HISS gives CoNi2Cu3Sn6 (space group R-3) a density of states within about 0.4 eV of the Fermi level of 0.330 states/eV per atom and an energy of mixing from NiCuSn2 and CoCuSn2 in the P-3m1 structure of 0.603 meV/atom.
M06-SX gives Sc6AlSnC2 (space group Fm-3m) a density of states within about 0.4 eV of the Fermi level of 0.238 states/eV per atom.
HSE06+D3(BJ) predicts that 3R-NbS2 (space group R3m) has a density of states within about 0.4 eV of the Fermi level of 0.597 states/eV per atom.
r2SCAN-L gives Y6Cu2AlIn3 (space group I4mm) a density of states within about 0.4 eV of the Fermi level of 0.666 states/eV per atom.
optB86b-vdW+SOC predicts that Sr2MoH2 (space group Fmmm) has a density of states within about 0.4 eV of the Fermi level of 0.733 states/eV per atom, a largest spin moment on one atom of 3.213 μB and a largest orbital moment on one atom, in size of 0.010 μB.
HSE06 predicts that Ni5Ge (space group P2/m) (remark: doubtful: the cells may be in different spin or electronic states, so their differences needn't come from the stated change) has a density of states within about 0.4 eV of the Fermi level of 0.278 states/eV per atom.
OFR2 gives LaAgInGa2 (space group C2) a density of states within about 0.4 eV of the Fermi level of 0.306 states/eV per atom.
PBEsol predicts that Li2HfZn2In (space group I4/mmm) has a density of states within about 0.4 eV of the Fermi level of 0.421 states/eV per atom, a shear modulus (Hill average) of 39.80 GPa, a Young's modulus (Hill average) of 96.65 GPa, a highest zone-centre vibration of the computed cell of 417.8 cm⁻¹, a Poisson's ratio (Hill average) of 0.214 and a longitudinal speed of sound in a polycrystal of 3.836 km/s.
r2SCAN gives Mg4Mn4Sn3Ge (space group I4mm) a density of states within about 0.4 eV of the Fermi level of 0.438 states/eV per atom, a spin polarisation near the Fermi level of -29.56 %, a highest zone-centre vibration of the computed cell of 242.7 cm⁻¹ and a largest spin moment on one atom of 3.967 μB.
AM05 predicts that Co2B (space group I4/mcm) has a density of states within about 0.4 eV of the Fermi level of 1.094 states/eV per atom, a spin polarisation near the Fermi level of -46.74 % and a largest spin moment on one atom of 0.887 μB. In experiments on it, the ordered moment is 0.8 μB (tetragonal CuAl2-type, for Co).
PBEsol predicts that In3Al3P5Sb (space group P3m1) has a density of states within about 0.4 eV of the Fermi level of 0.098 states/eV per atom, a shear modulus (Hill average) of 30.26 GPa, a Young's modulus (Hill average) of 78.90 GPa, an elastic constant C11 of 109.0 GPa, an elastic constant C12 of 45.81 GPa and an elastic constant C13 of 40.55 GPa.
PBEsol gives Ti4C (space group Pm-3m) a density of states within about 0.4 eV of the Fermi level of 1.389 states/eV per atom and a highest zone-centre vibration of the computed cell of 628.9 cm⁻¹.
WC predicts that Zr5Nb3Pd2 (space group Amm2) has a density of states within about 0.4 eV of the Fermi level of 1.139 states/eV per atom.
BEEF-vdW predicts that Zr3Rh6Fe2Co (space group C2/m) (remark: not the ground state) has a density of states within about 0.4 eV of the Fermi level of 1.028 states/eV per atom, a spin polarisation near the Fermi level of -45.80 % and a largest spin moment on one atom of 2.949 μB.
TM gives Zr6Cr3NiIr2 (space group Cmmm) a density of states within about 0.4 eV of the Fermi level of 0.783 states/eV per atom, a spin polarisation near the Fermi level of -42.43 % and a largest spin moment on one atom of 1.546 μB.
SOGGA11 predicts that Ti3Ni2Ga (space group P4/mmm) has a density of states within about 0.4 eV of the Fermi level of 1.203 states/eV per atom.